DFT results

HgMg2Te3 in Imm2 by PBEsol -> volume 33.8 Å³ per atom
ZnInGaSnN4 in Aem2, Cm order with 100% unlike pairs by CAM-B3LYP -> theoretical band gap 4.12 eV
MnWC2 in P63/mmc, on the lattice of MnWN2 by HSE06 -> theoretical band gap 0.00 eV
Fe5Ir in Amm2 by HSEsol -> theoretical band gap 0.00 eV
Ti3Al in Pm-3n by HISS -> theoretical band gap 0.00 eV; vs expt.: Ti3Al (P63/mmc): band gap = 0 eV (metallic, no gap)
AgTlVF6 in F-43m, -1.5% biaxial strain in the (111) plane by PBEsol -> spin polarisation near the Fermi level 100 %, largest spin moment on one atom 0.967 μB, energy relative to the unstrained cell 0.696 meV/atom, mean in-plane stress, positive in tension -0.317 GPa
CaCrF6 in R-3 by r2SCAN+rVV10 -> largest spin moment on one atom 1.722 μB
Sc4PtNi2Ga in R-3m by MACE-MPA-0 (machine-learned potential) -> elastic constant C44 38.85 GPa, Poisson's ratio (Hill average) 0.309, longitudinal speed of sound in a polycrystal 4.879 km/s, transverse speed of sound in a polycrystal 2.564 km/s, elastic Debye temperature 330.7 K
Nb2TaSiGe5 in C2 by PBEsol+DMFT -> largest lasting moment of a d shell in the paramagnet 0.086 μB, largest instantaneous moment of a d shell 1.724 μB, mass enhancement of the quasiparticles 1.050
In3Ga2BSb6 in P3m1, +1% biaxial strain in the (11-20) plane by r²SCAN -> volume 30.7 Å³ per atom
C4H7BrINS2 in Cc, -4.5% uniaxial strain along [100], other dimensions held by HSE06+D3 -> theoretical smallest direct gap 3.644 eV
C14 TaCo2 in P63/mmc, +2.4% biaxial strain in the (10-10) plane by PET-OMat-S (machine-learned potential) -> volume 13.0 Å³ per atom; vs expt.: unstrained TaCo2 (Fd-3m): volume = 12.59 Å³/atom (diffraction)
ScY6GaN8 in P3m1, on the lattice of ScIn6GaN8 by PBEsol -> electron effective mass 0.36 electron masses
In2SiSTe2 in P3m1 by r2SCAN+SOC (remark: doubtful: it includes the strain energy of another functional's geometry) -> formation energy -0.17 eV per atom
Cu3Si in Fm-3m, on the lattice of Fe3Si by r2SCAN+rVV10 -> density of states within about 0.2 eV of the Fermi level 0.203 states/eV per atom, mean Fermi velocity 11.71 10⁵ m/s
C14H10N4O4 in P-1, -1.6% uniaxial strain along [100] by rVV10 -> volume 10.1 Å³ per atom; vs expt.: unstrained C14H10N4O4 (P-1): volume = 10.53 Å³/atom (298 K, diffraction)